Computed values

According to HSE06 hybrid DFT, BaMn2P2 in I4/mmm has a calculated min. direct gap of 1.37 eV.

According to revPBE, rock-salt YSb in Fm-3m has a polycrystalline shear modulus G of 34.2 GPa, an isotropic modulus of elasticity E of 85.6 GPa, an isotropic Poisson's ratio of 0.251, an elastic stiffness coefficient c11 of 136 GPa, an elastic stiffness coefficient c12 of 18.0 GPa and an elastic stiffness coefficient c13 of 18.0 GPa.

At the r²SCAN, corrected for spin-orbit coupling level, wolframite-type indium tantalate shows a calculated VBM–CBM gap of 4.25 eV.

According to r2SCAN meta-GGA, barium manganese fluoride in Cmc21 has a volume of 15.8 Å³/atom. Measurements on it find a volume of 15.93 Å³/atom (255 K, diffraction).

According to revPBE+D3, orthorhombic potassium sulfate (remark: the highest of several in any direction) has a ν_LO(Γ) of 1142 cm^-1.

According to vdW-DF-cx, forsterite (magnesium orthosilicate) has an elastic stiffness coefficient c33 of 308 GPa, an elastic stiffness coefficient c44 of 77.4 GPa and an elastic stiffness coefficient c66 of 65.2 GPa.

At the revPBE level, wurtzite zinc sulfide in P63mc shows a formation energy from the elements of -0.78 eV/atom. Experiment gives ZnS (F-43m) a formation enthalpy of -206.1 kJ/mol.

According to HSE06 hybrid DFT, tetragonal sodium thioantimonate in P-421c (remark: without LO-TO splitting) has a top zone-centre optical mode of 402 cm^-1.

At the vdW-DF3-opt2 level, α-magnesium bismuthide in P-3m1 shows an elastic stiffness coefficient c33 of 70.9 GPa, an elastic stiffness coefficient c44 of 14.0 GPa and an elastic stiffness coefficient c66 of 15.1 GPa.

According to MACE-MPA-0 (a learned potential that was trained on PBE), at its own relaxed structure and not DFT's, millerite (nickel(II) sulfide) has a formation energy from the elements of -0.35 eV/atom. Experiment gives it a formation enthalpy of -82 kJ/mol (millerite, 298.15 K).

According to HSE06, corrected for spin-orbit coupling, kyawthuite (bismuth antimonate) has a calculated min. direct gap of 4.17 eV.

According to DFT (PBEsol), orthorhombic iron ditelluride has an a-axis lattice constant of 5.171 angstrom, a b-axis lattice constant of 6.161 angstrom and a c lattice constant of 3.835 angstrom. In the lab, it shows a = 5.29, b = 6.27, c = 3.86 Å (on the paper's own axes).

According to revPBE, Reuss's bound, as under hydrostatic pressure, calcium fluoride phosphate in P63/m has a B_0 of 67 GPa. Experimentally, it has a bulk modulus of 94 GPa (apatite, powder, natural mineral, isotropic compact, extrapolated from high pressure to full density, ultrasonic wave propagation).

According to AM05, cervantite (antimony tetroxide) has an a-axis lattice constant of 5.496 angstrom, a b-axis lattice constant of 4.857 angstrom and a c lattice constant of 11.838 angstrom. As measured, SbO2 (Pna21) has a = 5.444, b = 4.809, c = 11.769 Å (cervantite (orthorhombic), 300 K, powder XRD full-profile refinement, on the paper's own axes).

According to B3LYP, monoclinic tungsten dioxide has an a-axis lattice constant of 5.594 angstrom, a b-axis lattice constant of 4.947 angstrom, a c lattice constant of 5.715 angstrom and a lattice angle β of 120.85 °. Experiment gives it a = 5.575, b = 4.9, c = 5.663 Å (polycrystal, powder X-ray diffraction, on the paper's own axes).

According to DFT (PBE), La2ZrS5 in Pnma has an a-axis lattice constant of 11.581 angstrom, a b-axis lattice constant of 8.227 angstrom and a c lattice constant of 7.441 angstrom. When it is measured, a = 11.478, b = 8.201, c = 7.38 Å (100 K, diffraction, on the paper's own axes).

According to B3LYP, CsTmCdTe3 in Cmcm has an a-axis lattice constant of 4.587 angstrom, a b-axis lattice constant of 17.664 angstrom and a c lattice constant of 12.049 angstrom. As measured, it has a = 4.457, b = 16.824, c = 11.696 Å (293 K, diffraction, on the paper's own axes).

At the r²SCAN with independent particles and HSE06's gap level, YAG (YAG) (structure from r2SCAN relaxation) shows an optical permittivity ε_opt of 3.21. When it is measured, the electronic permittivity is 3.5 (garnet).

At the r²SCAN+rVV10 level, rock-salt VN in Fm-3m shows an a-axis lattice constant of 4.138 angstrom. In experiments on it, a = 4.14 Å (cF8).

According to TASK, marcasite-type OsP2 in Pnnm (on the r2SCAN structure) has a calculated VBM–CBM gap of 1.00 eV. As measured, OsP2 (Pnnm) has an optical gap of 1.2 eV (at 300 K, by optical reflectance, on a polycrystal).

At the PBE+D3 level, manganese phosphorus triselenide in R-3 (remark: D3 may have made this false) shows a formation energy from the elements of -0.29 eV/atom.

According to r²SCAN+D3, Be3Al2Si6O18 beryl has a static relative permittivity of 5.2. As measured, it has a static permittivity of 6.31 (beryl, at about 100 Hz, electrostatic force method).

According to r2SCAN meta-GGA, monoclinic KClO3 in P21/m has an a-axis lattice constant of 4.661 angstrom, a b-axis lattice constant of 5.580 angstrom and a c lattice constant of 6.916 angstrom. In experiments on it, a = 4.657, b = 5.591, c = 7.099 Å (single crystal, single-crystal X-ray diffraction, on the paper's own axes).

According to DD-RSH-CAM with spin-orbit coupling, cadmium chloride in R-3m (r2SCAN+rVV10 optimized structure) has a calculated VBM–CBM gap of 6.58 eV. When it is measured, the band gap is 6.4 eV (single crystal, near-normal-incidence reflectance).